Computed values

crystal, symmetry, functional, cell volume per atom [A^3/atom], lab value
monoclinic TlCo₂Br₆, C2/c, r2SCAN+U+rVV10, 30.6, -
rhombohedral Cs₃NaNp₃S₈, R-3m, r2SCAN+rVV10, 30.6, -
rhombohedral Tl₃InO₆, R-3, r2SCAN, 14.4, -
tetragonal Ti₃In, I4/mmm, r2SCAN, 18.2, -
triclinic AgPH₂Se₄, P1, r2SCAN, 23.6, -
CoNi2PtN, P4/mmm, r2SCAN, 10.8, -
cubic Y₄AlSe₃, Pm-3m, r2SCAN, 24.8, -
orthorhombic CoIn₂IO₈, Cmmm, r2SCAN, 11.9, -
tetragonal SrCuNb₂O₆F, I-4m2, r2SCAN, 13.2, -
orthorhombic Nb₂Al₃, Fdd2, r2SCAN, 16.3, -
triclinic LiW₆CCl₁₈, P1, r2SCAN+U, 24.7, -
Cs2LiMn(CN)6, Fm-3m, r2SCAN, 18.7, volume 18.96 Å³/atom (diffraction)